{"compound": "HISSr", "space_group": "No. 186", "method": "LDA", "remark": "doubtful: it relaxed to a cell whose proportions differ from the given one's by over 8%", "heat of formation [eV per atom]": -1.6}
{"compound": "Sb4Se3", "space_group": "No. 166", "system": "ε_[1-100] = -1%, uniaxial", "method": "optPBE-vdW", "mean atomic volume [A^3/atom]": 30}
{"compound": "zincblende MgSe", "space_group": "No. 216", "system": "ε_biax = +1% in the (110) plane", "method": "DD-r2SCANH", "calculated direct band gap [eV]": 4.342, "lab value": "unstrained MgSe (zinc blende, F-43m): band gap 4.05 eV (300 K)"}
{"compound": "hexagonal B2Nb", "system": "+1.6% (10-10) biaxial strain, out-of-plane dimension fixed", "method": "HSE06", "lowest zone-center optical phonon frequency (negative if imaginary) [1/cm]": 396.1}
{"compound": "MgPb4Se2Te3", "space_group": "No. 160", "method": "HSE06", "remark": "without LO-TO splitting", "highest-frequency Γ mode without LO–TO splitting [1/cm]": 212}
{"compound": "AlRbSi", "space_group": "No. 187", "method": "r2SCAN", "mass density [g/cm³]": 2.561, "average nearest-neighbor distance [Å]": 2.904, "lattice parameter a [Å]": 4.245, "lattice parameter c [Å]": 5.839, "⟨dNN⟩ (Rb site, 18-fold coordination) [Å]": 3.956}
{"compound": "SrHgSi", "space_group": "P63/mmc", "system": "+1.6% uniaxial strain along [0001]", "method": "PET-MAD-S 1.6 (machine-learned potential)", "lowest zone-center optical phonon frequency (negative if imaginary) [1/cm]": 38.92}
{"compound": "S2TlY", "space_group": "No. 160", "method": "HSE06", "mass density [g/cm³]": 5.625, "average nearest-neighbor distance [Å]": 2.858, "lattice parameter a [Å]": 4.003, "lattice parameter c [Å]": 22.81, "⟨dNN⟩ (Tl site, 6-fold coordination) [Å]": 3.271}
{"compound": "double perovskite AlNbO6Sr2", "method": "PBEsol", "mean atomic volume [A^3/atom]": 12}
{"compound": "AlGa2La3Mg3Si3", "space_group": "No. 5", "method": "PBEsol", "remark": "without LO-TO splitting", "highest-frequency Γ mode without LO–TO splitting [1/cm]": 352}
{"compound": "AgTeTl", "space_group": "No. 62", "system": "ε_biax = +0.8% in the (001) plane", "method": "HSE06", "mean atomic volume [A^3/atom]": 29, "lab value": "unstrained AgTeTl (Pnma): volume 27.63 Å³/atom (diffraction)"}
{"compound": "Fe2CoPd3", "space_group": "P2/m", "method": "WC", "D(E) averaged from about 0.2 eV below to about 0.2 eV above EF [states/eV per atom]": 0.956, "spin polarization near the Fermi level [%]": -69.79, "largest local spin magnetic moment μ_spin [μ_B]": 3.028}
{"compound": "C8CsKN6", "space_group": "No. 8", "method": "PBEsol", "compression modulus [GPa]": 10}
{"compound": "Tl4Cu3AgS4", "space_group": "I-42m", "method": "rVV10", "heat of formation [eV per atom]": -0.3}
{"compound": "LiAlSe2", "space_group": "P-3m1", "method": "PBEsol", "calculated direct band gap [eV]": 2.492, "lab value": "LiAlSe2 (Pna21): band gap 3.6 eV (powder, optical band gap)"}
{"compound": "corundum O3V2", "space_group": "No. 167", "method": "HSE06", "remark": "doubtful: it relaxed to a cell whose proportions differ from the given one's by over 8%", "mean atomic volume [A^3/atom]": 10, "lab value": "volume 9.91 Å³/atom (diffraction)"}